Pb<sub>2</sub>MgSnTe<sub>4</sub> (space group P4mm, No. 99), on the lattice of Pb2CdSnTe4; HSE06 hybrid DFT; calculated E<sub>gap</sub> 0.5 eV
InAlSb<sub>2</sub> (space group P-4m2, No. 115); LAK; V/N 34 Å³/atom
rock-salt indium(III) phosphide (space group Fm-3m, No. 225), -1% biaxial strain in the (110) plane; r2SCAN meta-GGA; V/N 20 Å³/atom; vs experiment: unstrained InP (F-43m): volume 25.03 Å³/atom (diffraction)
fluorite CdF2 (space group Fm-3m); HSE06 hybrid DFT; calculated E<sub>gap</sub> 5.2 eV; vs experiment: band gap 7.8 eV (an indirect gap, at an unstated temperature)
iron monoboride (space group Cmcm, No. 63), +2.4% biaxial strain in the (001) plane, other dimensions held; MACE-MPA-0 (machine-learned potential); lowest zone-center optical phonon frequency (negative if imaginary) 184.7 cm-1
LaTi<sub>2</sub>CoIr (space group Cmcm, No. 63); BEEF-vdW; E<sub>form</sub> -0.5 eV per atom
Sr<sub>6</sub>As<sub>3</sub>I<sub>2</sub>Cl (space group C2/m, No. 12); DFT (PBEsol) (remark: doubtful); conduction-band effective mass 0.41 mₑ
NbHfB<sub>2</sub> (space group Amm2, No. 38); DFT (PBEsol); V/N 12 Å³/atom
CsTlSe (space group P4/nmm, No. 129); MS-B86bl; hole conductivity effective mass (directional harmonic mean) 1.624 mₑ
Sb2S2Se (space group R-3m), -2.25% biaxial strain in the (0001) plane; r2SCAN+D3(BJ) (remark: without LO-TO splitting); top zone-centre optical mode 298 cm-1
Re<sub>3</sub>S<sub>2</sub>SeTe<sub>3</sub> (space group Cm, No. 8), at 6 GPa; DFT-LDA; density of states N(E) averaged over approximately E<sub>F</sub> ± 0.2 eV 0.437 states/eV per atom
CsRb<sub>3</sub>S<sub>2</sub> (space group P-4m2, No. 115); r2SCAN meta-GGA; conduction-band effective mass 0.36 mₑ